Simulation summary

rev-vdW-DF2 predicts that NbVTe$_{4}$ [#164] (periodic 4/4 multilayer) has a total magnetic moment per atom of 0.14 μB per atom. SCAN predicts that CrFeIr$_{6}$ [#51] (periodic 2/2 multilayer) (remark: not the ground state) has a total magnetic moment per atom of 0.58 μB per atom. DFT (LDA) gives L21 Co$_{2}$FeGa a total magnetic moment per atom of 1.22 μB per atom. When Co2FeGa (Fm-3m) is measured, the saturation moment per atom is 1.26 μB. DFT (PBEsol) gives Nb$_{2}$V$_{2}$CrMoAl$_{2}$ [#6] (periodic 1/1 multilayer) a total magnetic moment per atom of 0.04 μB per atom. HISS gives LaAmI$_{6}$ [#174] (periodic 1/1 multilayer) a total magnetic moment per atom of 0.75 μB per atom. MS-B86bl gives Fe3Co4Cu [P4/mmm] a total magnetic moment per atom of 1.88 μB per atom. rSCAN predicts that L12 FePt$_{3}$ [#221] (remark: not the ground state) has a total magnetic moment per atom of 1.25 μB per atom. When FePt3 (disordered, Fm-3m) is measured, the saturation moment per atom is 1 μB (disordered by plastic deformation, 24.9 at.% Fe). DFT (PBEsol) gives Eu$_{4}$Bi$_{2}$O [#139] a total magnetic moment per atom of 4.00 μB per atom. SCAN predicts that Zn$_{2}$VSe$_{4}$ [#82] has a total magnetic moment per atom of 0.14 μB per atom. SOGGA gives PtRhCo$_{8}$ [#83] (periodic 1/1 multilayer) a total magnetic moment per atom of 1.45 μB per atom. r2SCAN-L gives Mn$_{2}$FeNi [#65] a total magnetic moment per atom of 0.77 μB per atom. DFT (LDA) gives W$_{2}$Co$_{5}$Ir$_{5}$ [#47] (periodic 1/1 multilayer) a total magnetic moment per atom of 0.00 μB per atom. PBEsol+SOC gives NaLiTiCrSe4 [P2] (2 + 2 superlattice) a total magnetic moment per atom of 0.50 μB per atom. DFT (PBEsol) predicts that Sr$_{2}$MnZnO$_{2}$Se$_{2}$ [#156] has a total magnetic moment per atom of 0.62 μB per atom. DFT (PBEsol) gives TaRuCoAl [#216] a total magnetic moment per atom of 0.24 μB per atom. TASK predicts that Rh$_{4}$Co$_{2}$Al$_{3}$Pt$_{3}$ [#65] (periodic 1/1 multilayer) has a total magnetic moment per atom of 0.45 μB per atom.